Simulation summary

Within PBEsol+DMFT at 600 K with a fixed double counting, HfCoPdSn (F-43m) (double counting: fixed, bands: pbesol, kelvin: 600) is found to have a magnetic ions' share of the states at the poorer edge of the gap by DMFT, taken as 0 if there is no gap or a wide band sets it of 0.00 %.
Within r²SCAN+rVV10, ZnSb (P63/mmc) is found to have a volume of 22 Å³/atom. In the lab, ZnSb (Pbca) shows a volume of 24.41 Å³/atom (diffraction).